At the r2SCAN level, Cr<sub>2</sub>Ca<sub>3</sub>Si<sub>4</sub>O<sub>14</sub> [C2/c] shows a ΔH<sub>f</sub> of -3.03 eV per atom.
According to r²SCAN+rVV10, Pb<sub>5</sub>TlCa<sub>2</sub> [Pbam] has a ΔH<sub>f</sub> of -0.40 eV per atom.
At the r²SCAN+rVV10 level, CsSmTe2 [P63/mmc] shows a ΔH<sub>f</sub> of -1.68 eV per atom.
At the r2SCAN level, Sc4GaS3 [C2/m] shows a ΔH<sub>f</sub> of -1.74 eV per atom.
According to HSE06, Zn<sub>2</sub>SrO<sub>3</sub> [Immm] has a ΔH<sub>f</sub> of -1.90 eV per atom.
According to r2SCAN, TbMn₂Ge₂ [I4/mmm] has a ΔH<sub>f</sub> of -0.60 eV per atom.
According to r2SCAN, BiIn<sub>5</sub>Ca<sub>2</sub> [Pbam] has a ΔH<sub>f</sub> of -0.43 eV per atom.
According to r2SCAN, Zr<sub>2</sub>HfN [C222<sub>1</sub>] has a ΔH<sub>f</sub> of -1.04 eV per atom.
According to r²SCAN+rVV10, half-Heusler NiTiSb has a ΔH<sub>f</sub> of -0.56 eV per atom.
At the r2SCAN level, Pt2Sc2O7 [Fd-3m] shows a ΔH<sub>f</sub> of -2.15 eV per atom.
According to r²SCAN+rVV10, Sr4Nb5O15 [C2/m] has a ΔH<sub>f</sub> of -3.18 eV per atom.
At the r²SCANh level, Ga2Se3 [I41md] shows a ΔH<sub>f</sub> of -0.73 eV per atom. Experiment gives Ga2Se3 (phase not stated) a formation enthalpy of -405.85 kJ/mol (298 K).
According to r²SCAN+U+rVV10, CoCuAg<sub>2</sub>O<sub>4</sub> [P2/m] (ISPIN = 1) has a ΔH<sub>f</sub> of -0.65 eV per atom.
At the r²SCAN+rVV10 level, 2H-MoTe<sub>2</sub> [P6<sub>3</sub>/mmc] shows a ΔH<sub>f</sub> of -0.31 eV per atom. As measured, MoTe2 (P21/m) has a formation enthalpy of -84 kJ/mol (powder, 298.15 K, quoted from O'Hare and Hope).
At the r2SCAN level, IrFe [Pm-3m] shows a ΔH<sub>f</sub> of -0.20 eV per atom.
At the r²SCAN+D4 level, CdTm<sub>2</sub>S<sub>4</sub> [Fd-3m] shows a ΔH<sub>f</sub> of -1.98 eV per atom.
At the r2SCAN level, Pt<sub>5</sub>WP [P4/mmm] shows a ΔH<sub>f</sub> of -0.22 eV per atom.
At the r²SCAN+rVV10 level, Ag2HgGeTe2Se2 [C2] shows a ΔH<sub>f</sub> of -0.15 eV per atom.
At the r2SCAN level, CuAgSe<sub>3</sub> [C2/c] shows a ΔH<sub>f</sub> of -0.02 eV per atom.
According to r2SCAN, MgIn5S8 [R-3m] has a ΔH<sub>f</sub> of -0.86 eV per atom.
At the HSE06+D3 level, LaTlI [P4/nmm] shows a ΔH<sub>f</sub> of -1.01 eV per atom.
According to r²SCAN+U, Ruddlesden-Popper Fe<sub>2</sub>Sr<sub>3</sub>O<sub>6</sub> [I4/mmm] has a ΔH<sub>f</sub> of -2.55 eV per atom. As measured, Fe2Sr3O6 (I4/mmm) has a formation enthalpy of -2.699 eV/atom (298 K).
At the HSE06+D3 level, Al<sub>4</sub>GeSb<sub>2</sub>Te [I-42m] shows a ΔH<sub>f</sub> of -0.18 eV per atom.
According to r2SCAN, GeAs4O12 [Pbcn] has a ΔH<sub>f</sub> of -1.28 eV per atom.
According to r²SCAN+rVV10, Sn<sub>3</sub>Ca<sub>2</sub>O<sub>8</sub> [C2/m] (ISPIN = 1) has a ΔH<sub>f</sub> of -2.40 eV per atom.
At the r²SCAN+U level, crednerite MnCuO<sub>2</sub> shows a ΔH<sub>f</sub> of -1.51 eV per atom.
At the r2SCAN level, RuY<sub>3</sub>O<sub>7</sub> [C222<sub>1</sub>] shows a ΔH<sub>f</sub> of -3.05 eV per atom.
At the r²SCAN+U level, CsFeO2 [Fd-3m] shows a ΔH<sub>f</sub> of -1.76 eV per atom.
At the r2SCAN level, Rh<sub>15</sub>Sc<sub>5</sub>B [P4/mmm] shows a ΔH<sub>f</sub> of -0.67 eV per atom.
According to HSE06, Sr2Zn3O5 [Amm2] has a ΔH<sub>f</sub> of -1.94 eV per atom.
According to r2SCAN, Y<sub>3</sub>CTe [Cmcm] has a ΔH<sub>f</sub> of -0.91 eV per atom.
At the r2SCAN level, ErFe8Al4 [I4/mmm] shows a ΔH<sub>f</sub> of -0.18 eV per atom.